First-principles data

PtTe (space group P42/mmc), (101) surface, 3.4 Å film / hybrid DFT (HSE06) / calculated electronic band gap 0.00 eV; vs observed: bulk PtTe (orthorhombic): band gap 0 eV (a metal, no gap)
MgYAu2Zn2 (space group P-3m1), substitutional Cd on the Zn site (CdZn), on 1 of 12 sublattice sites / hybrid DFT (HSE06) / energy of substitution 0.30 eV
ordered ZrS1.5Se0.5 (space group C2/m), substitutional Te on the Se site (TeSe), on 1 of 6 sublattice sites / HSE06+D3(BJ) / energy of substitution 0.89 eV
Cu5Al4 (110) (space group I4/mmm), 22.2 Å thick film / hybrid DFT (HSE06) (remark: doubtful: it includes the strain energy of another functional's geometry) / γ_surf 1.41 J/m^2
HgSnBi2 (space group Fm-3m), (110) surface, 13.5 Å film / DFT-PBEsol (remark: doubtful) / N(E) within ~0.2 eV of E_F 0.491 states/eV per atom
Ge3P4 (space group P-43m) / DD-RSH-CAM / calculated largest energy gap near the Fermi level 0.778 eV / calculated highest occupied to lowest unoccupied eigenvalue gap 0.778 eV
Ta4OsRu3 (space group C2) / rMS-RPBEl (remark: doubtful: it includes the strain energy of another functional's geometry) / formation enthalpy -0.22 eV/atom
Si4CGe3 (space group P-4m2), substitutional As on the Ge site (AsGe) (site 1 of 2), on 1 of 12 sublattice sites / DFT (r2SCAN) / N(E) within ~0.4 eV of E_F 0.135 states/eV per atom
CeCu2Si2 (space group I4/mmm) / hybrid DFT (HSE06) / calculated electronic band gap 0.00 eV; vs observed: band gap 0 eV (a metal, no gap)
full-Heusler MgPd2Sb (110), 4.6 Å thick film / DFT (LDA) / work function Φ 4.40 eV
Ca3Pd8Au (space group Cm) / DFT-PBEsol / N(E) within ~0.4 eV of E_F 0.560 states/eV per atom
MgSc3Pd2 (space group P4/mmm), (110) surface, 7.1 Å film / DFT (r2SCAN) / mean nearest-neighbour distance 2.795 Å / z_max − z_min of the slab's atomic positions 4.975 Å / shortest interatomic distance 2.640 Å
CoNi2 (001) (space group Immm), 3.7 Å thick film / HISS (remark: doubtful: it includes the strain energy of another functional's geometry) / γ_surf 1.52 J/m^2
Sc2Ir3Ga (space group P-3m1), substitutional In on the Ga site (InGa), on 1 of 6 sublattice sites / DFT-PBEsol (remark: doubtful) / N(E) within ~0.4 eV of E_F 0.227 states/eV per atom
NiIn2GeO6 (space group R3), substitutional Fe on the Ge site (FeGe), on 1 of 4 sublattice sites / r2SCAN+rVV10 / cell spin magnetic moment 12 μB / maximum site-projected spin moment 3.738 μB
MnPt5P (space group P4/mmm), neutral Mn monovacancy (VMn), supercell size: 28 atoms, reference: pure elements / PET-OMat-S (machine-learned potential) / ΔE_f 2.14 eV